Crystal, Symmetry, System, experiment, Functional, Remark, Result
CsSnI3, Pnma, -, "volume = 43.59 Å³/atom (300 K, diffraction)", DFT (PBE), it relaxed far from the starting structure, atomic volume 48.6 Å³/atom
CsCl-type PdIn, -, -, -, DFT (PBE), -, atomic volume 18.1 Å³/atom
thio-LISICON Li4GeS4, -, -, volume = 18.59 Å³/atom (diffraction), HSE06 hybrid DFT, -, atomic volume 18.5 Å³/atom
BiSbTeSe2, "R3m, No. 160", -, "BiSbTeSe2 (alloy, R-3m): electronic permittivity = 35 (in the basal plane, infrared reflectance and interference fringes)", DFT-LDA, -, high-frequency relative permittivity 37.0
delta-YH2, Fm-3m, -, "formation enthalpy = -228 kJ/mol, or -0.788 eV/atom", BLYP, -, ΔEf -0.70 eV atom⁻¹
Y3Fe5O12, Ia-3d, on the r2SCAN+U structure, band gap = 3.0 eV, CAM-B3LYP, -, computed energy gap 6.32 eV
Cs2PdSe8, I41/acd, -, -, r2SCAN0, -, atomic volume 34.3 Å³/atom
tetragonal FeTe, P4/nmm, -, FeTe (P63/mmc): volume = 17.67 Å³/atom (diffraction), vdW-DF-cx, -, atomic volume 20.5 Å³/atom
chalcopyrite CuAlS2, -, -, bulk modulus = 94 GPa (chalcopyrite), r2SCAN0, -, bulk modulus B0 85 GPa
pyrochlore Y2Ti2O7, -, with r2SCAN cell and atomic positions, -, HSE06 hybrid DFT, -, computed Eg (direct) 4.51 eV
orthorhombic CoP, -, -, -, BLYP, -, elastic stiffness constant C33 253 GPa; elastic stiffness constant C44 95.3 GPa; elastic stiffness constant C66 82.7 GPa
MgS, "F-43m, No. 216", with r2SCAN cell and atomic positions, -, QSGW with the vertex, -, computed energy gap 5.58 eV
schafarzikite (FeSb2O4), -, -, "ordered moment = 3.8 μB (for Fe, 4.2 K, neutron powder diffraction)", vdW-DF-cx, -, μ_spin(Fe) 3.40 μ_B
alunite (KAl3(SO4)2(OH)6), -, -, volume = 9.42 Å³/atom (diffraction), revPBE, -, atomic volume 10.5 Å³/atom
triclinic Ag2Mo2O7, -, -, "static permittivity = 13.3 (ceramic, microwave frequency, sintered at 460 °C)", BLYP, it relaxed far from the starting structure, total (electronic + ionic) dielectric constant 14.7
alpha-Cr2O3, -, -, -, "PBEsol+U, on the crystal relaxed again in that", the highest polar mode's, zone-centre transverse optical phonon frequency 611 cm-1
Rb3Sb2Br9, "P-3m1, No. 164", -, -, RPBE, -, ΔEf -1.16 eV atom⁻¹
C15 NbCr2, -, -, bulk modulus = 229.4 GPa (experiment quoted from Chu et al. 1995), vdW-DF2, -, bulk modulus B0 205 GPa
Pd2MnSn, Fm-3m, -, "a = 6.383 Å (polycrystal, X-ray diffraction)", optB86b-vdW, -, a-axis length 6.368 angstrom
rock-salt ZrN, Fm-3m, -, a = 4.567 Å (NaCl type), r2SCAN-L, -, a-axis length 4.588 angstrom
bcc Cr, -, -, "longitudinal speed of sound = 6.608 km/s (polycrystal, 293 K), transverse speed of sound = 4.005 km/s (polycrystal, 293 K), Debye temperature = 630 K (compiled low-temperature limit)", LAK, -, longitudinal sound speed 7.15 km s⁻¹; transverse acoustic velocity 4.71 km s⁻¹; Debye characteristic temperature 639 K
TlHgCl3, "Pnma, No. 62", structure from r2SCAN with the rVV10 vdW correction, "band gap = 2.74 eV (single crystal, 292 K, optical absorption edge)", G₀W₀@r2SCAN, -, computed Eg (direct) 4.37 eV
palmierite-type Ba3V2O8, -, -, -, PBE0, without LO-TO splitting, highest-frequency Γ mode without LO–TO splitting 900 cm-1
ZnAl2O4 spinel, "Fd-3m, No. 227", -, -, optB88-vdW, -, computed energy gap 4.04 eV